Q: What does LAK give for BaCrO4 (space group Pnma) (on the r2SCAN structure)?
A: The theoretical minimum direct band gap is 3.37 eV.
Measurements on it find a band gap of 2.63 eV (powder, UV-visible diffuse reflectance).

Task: estimate the HSE06 result for strontium tetraborate (SrB<sub>4</sub>O<sub>7</sub>) (space group Pmn2<sub>1</sub>).
Answer: theoretical minimum direct band gap 9.56 eV

Task: estimate the B3LYP result for ferroelectric tin thiohypodiphosphate (structure relaxed at the r²SCAN level) (remark: it relaxed far from the starting structure).
Answer: theoretical minimum direct band gap 3.39 eV

Q: What does HSEsol give for Tl<sub>4</sub>Ta<sub>2</sub>S<sub>11</sub> (space group P-1)?
A: The theoretical minimum direct band gap is 2.18 eV.

Task: estimate the revPBE+D3 result for K<sub>3</sub>GdF<sub>6</sub> (space group P2<sub>1</sub>/c).
Answer: theoretical minimum direct band gap 5.34 eV

Q: What does vdW-DF2 give for spinel-type potassium tetracyanomercurate?
A: The theoretical minimum direct band gap is 5.68 eV.

Task: estimate the r²SCAN result for tetragonal CsAuI<sub>3</sub> perovskite.
Answer: theoretical minimum direct band gap 0.68 eV
When it is measured, the band gap is 1.06 eV (powder, optical absorption edge).

Task: estimate the DD-RSH-CAM with spin-orbit coupling result for K2Sn2S5 (space group C2/c) (on the r2SCAN+rVV10 structure).
Answer: theoretical minimum direct band gap 3.24 eV

Q: What does r2SCAN+D3 give for green phase BaYb<sub>2</sub>CuO<sub>5</sub>?
A: The theoretical minimum direct band gap is 0.46 eV.

Task: estimate the HSE06 result for niobium pentaiodide (NbI<sub>5</sub>) (space group P-1) (geometry: r2SCAN-rVV10).
Answer: theoretical minimum direct band gap 1.41 eV

Task: estimate the rev-vdW-DF2 result for enargite-type copper thiophosphate.
Answer: theoretical minimum direct band gap 0.99 eV

Task: estimate the G₀W₀@r2SCAN result for CdP4 (space group P21/c) (on the r2SCAN structure).
Answer: theoretical minimum direct band gap 1.20 eV
As measured, it has a band gap of 1.15 eV (monoclinic, polycrystal, thermal gap from electrical measurements, resistivity and Hall constant).